Calculated properties

CaSc2O4 [Fd-3m], p-type transport / r2SCAN+SOC / S (600 K, doping 1e+18 cm⁻³): 823 μV/K / S (600 K, doping 1e+19 cm⁻³): 625 μV/K / S (600 K, doping 1e+20 cm⁻³): 426 μV/K / S (600 K, doping 1e+21 cm⁻³): 230 μV/K
CuPN2 [I-42d], at 600 K / r2SCAN / third- to second-order force ratio F_3/F_2 in percent at classical thermal displacements: 20 / four-phonon percentage of the total scattering rate of heat-carrying phonons: 27 / 100 × κ_C/(κ_P + κ_C): 8
Mn2C [Pnnm] / r2SCAN / one-dimensional rms displacement of Mn atoms at 298 K: 0.067 angstrom / one-dimensional rms displacement of C atoms at 298 K: 0.067 angstrom
Ca2LaAgF8 [I4/mmm] / r2SCAN / silver phonon band centre: 91 cm-1 / calcium phonon band centre: 214 cm-1 / lanthanum phonon band centre: 144 cm-1 / fluorine phonon band centre: 254 cm-1
Y2Si4CN6 [P2_1/c] / r2SCAN / heat capacity per unit mass at constant volume and 298 K: 0.515 J/(g K)
Lu6WO12 [R-3], holes / r2SCAN+SOC (remark: The holes are so heavy that they may hop rather than move in bands, which the calculation assumes) / S (300 K, doping 1e+18 cm⁻³): 754 μV/K / S (300 K, doping 1e+19 cm⁻³): 555 μV/K / S (300 K, doping 1e+20 cm⁻³): 358 μV/K / S (300 K, doping 1e+21 cm⁻³): 164 μV/K
Bi3Se4 [R-3m] / r2SCAN+rVV10 / average linear thermal expansivity at T = 300 K: 18.8 ×10⁻⁶ K⁻¹ / mean Gruneisen coefficient γ(300 K): 1.29 / thermal pressure slope α_V·K_T at 300 K: 1.8 MPa/K / zero-point volume expansion: 0.33 % of volume / volume V at T = 300 K: 29.59 Å³ per atom / density ρ at T = 300 K: 7.56 g cm⁻³; vs measured: volume 29.67 Å³/atom (diffraction)
CdIn4As4S [R3m], at 600 K / r2SCAN+rVV10 / intragranular κ_lat along the a axis (grain size 100 nm): 3.3 W m⁻¹ K⁻¹ / intragranular κ_lat along the b axis (grain size 100 nm): 3.3 W m⁻¹ K⁻¹ / c-axis lattice thermal conductivity of a single 100 nm grain: 2.3 W m⁻¹ K⁻¹
Sr3Cu2O5 [Immm] / r2SCAN / heat capacity per unit mass at constant volume and 298 K: 0.455 J/(g K)
MgZnGeO4 [P4_122] / r2SCAN (remark: signs depend on the cell's orientation) / electronic term of the EO tensor element r41: 0.00 pm/V
spinel ZnIn2O4, at 300 K / r2SCAN / ω at 50% κ_ph accumulation: 53 cm-1 / ω at 90% κ_ph accumulation: 133 cm-1
Fe2Si [P-3m1] / r2SCAN / average second-order on-site IFC of Fe atoms: 234 N/m / average second-order on-site IFC of Si atoms: 183 N/m
ZnSb2O4 [P42/mbc] / r2SCAN / ion-clamped dielectric constant: 4.50 / ionic dielectric constant ε_ion: 6.34 / refractive index: 2.12 / birefringence Δn: 0.070 / normal-incidence reflectivity from ε_∞: 0.129 / electronic contribution to the polarizability: 14.0 Å³ per formula unit
Rb2ZnP2Se6 [P-1] / r2SCAN and r2SCAN+rVV10 / static dielectric constant κ: 8
Mg4VO5 [I4/m] / r2SCAN+U (remark: without LO-TO splitting) / highest optical phonon frequency at Γ: 560 cm-1
orthorhombic SnWO4, p-type transport / r2SCAN+SOC (remark: The undoped crystal's own electrons and holes change the coefficient by 10 μV/K or more up to 10¹⁸ per cm³ at 900 K, and the second set's often at heavier doping and lower temperature too. Those values hang on the gap, and on giving electrons and holes the same relaxation time. r2SCAN usually makes a gap too narrow. HSE06 gives these bands a gap of 2.05 eV) / S (900 K, doping 1e+18 cm⁻³): 788 μV/K / S (900 K, doping 1e+19 cm⁻³): 608 μV/K / S (900 K, doping 1e+20 cm⁻³): 410 μV/K / S (900 K, doping 1e+21 cm⁻³): 210 μV/K